Calculated properties

In experiments on CuAlSe2 (I-42d), the volume is 21.54 Å³/atom (diffraction). Calculations on copper aluminum diselenide (P4<sub>2</sub>/m) with HSE yield a volume per atom of 28.3 Å³/atom. With HSE, we obtain for Cu<sub>2</sub>Au<sub>3</sub>Sn (Cmmm) a volume per atom of 16.7 Å³/atom. Calculations on Hf<sub>2</sub>Sn (I4/mmm) (+3% biaxial strain in the (001) plane) with r²SCAN+SOC yield a calculated band gap of 0.00 eV. With LDA+U, we obtain for LaNiO<sub>2</sub> (P4/mmm) a density of states within about 0.2 eV of the Fermi energy of 0.111 states/eV per atom, a spin polarisation in the vicinity of the Fermi level of 53.82 % and a maximum site-projected spin moment of 0.963 μ_B.